{"formula": "MnMoBr₅", "sg": "C2/c, #15", "xc": "DFT (r2SCAN)", "average electron effective mass [m_0]": 1.03}
{"formula": "MnBa₂P₂O₈", "sg": "C2/m, #12", "case": "biaxially strained by -0.8% in the (001) plane", "xc": "DFT (PBEsol)", "average electron effective mass [m_0]": 1.80}
{"formula": "CrRbS₂O₈", "sg": "P3̄, #147", "case": "strained +1.2% in shear between [0001] and [11̄00]", "xc": "hybrid DFT (HSE06)", "remark": "doubtful", "average electron effective mass [m_0]": 7.80}
{"formula": "bismuth(III) sulfide", "sg": "P2₁/m, #11", "xc": "DFT (PBEsol)", "remark": "doubtful", "average electron effective mass [m_0]": 0.29, "experiment": "Bi2S3 (Pnma): electron mass = 0.76 m_e (polycrystal, 3.4e+19 carriers per cm³, 295 K)"}